First-principles data

We ran optB88-vdW on WMo₃Se₈ (Imm2) (remark: doubtful) and found that its conduction-band effective mass is 0.52 mₑ.
We ran EAM (force field) on Fe₅Pt₂Ni₄Ag (Pmm2) ([010]–[001] shear strain: +0.75%) and found that its strain-induced change in total energy is 0.168 meV atom⁻¹ and its tangential stress is 0.611 GPa.
We ran rSCAN on NaLiTa₂O₆ (R3) (remark: doubtful: it includes the strain energy of another functional's geometry) and found that its formation enthalpy is -2.87 eV per atom.
When ZnO (F-43m) is calculated with GW (G₀W₀@PBE), the calculated VBM–CBM gap is 1.54 eV. In experiments on it, the band gap is 3.27 eV (zinc blende).
When Cd₈S₄Se₃Te (P3m1) is calculated with DFT (PBE), the formation enthalpy is -0.59 eV per atom.
We ran DFT (LDA) on SnZnS₂ (P4/mmm) (remark: doubtful) and found that its mean carrier speed at the Fermi energy is 7.944 10⁵ m/s.
When α-cristobalite GeO2 (P41212) is calculated with MACE-MPA-0 (machine-learned potential), the total-energy difference E − E_P63/mmc is -107.2 meV atom⁻¹.
When HfW3Mo2N6 (P-3m1) (at 16 GPa) is calculated with SevenNet-0 (machine-learned potential), the volume is 10.1 Å³/atom.
We ran PET-OMat-S (machine-learned potential) on CoRuSi₂ (P4/mmm) and found that its volume is 11.8 Å³/atom.
When cubic BaTiO₃ is calculated with PBE+U, the volume is 13.2 Å³/atom. Experiment gives BaTiO3 (Pm-3m) a volume of 12.87 Å³/atom (diffraction).
When zinc-blende AlP (-2% equibiaxial strain in (110)) is calculated with GW (G₀W₀@PBE), the calculated minimum direct band gap is 3.986 eV. Experiment gives unstrained AlP (zincblende, F-43m) a smallest direct gap of 3.63 eV (4 K, optical).
We ran DFT (LDA) on Cu4TiS4 (I-42m) (-4.5% biaxial strain in the (001) plane) and found that its volume is 15.7 Å³/atom.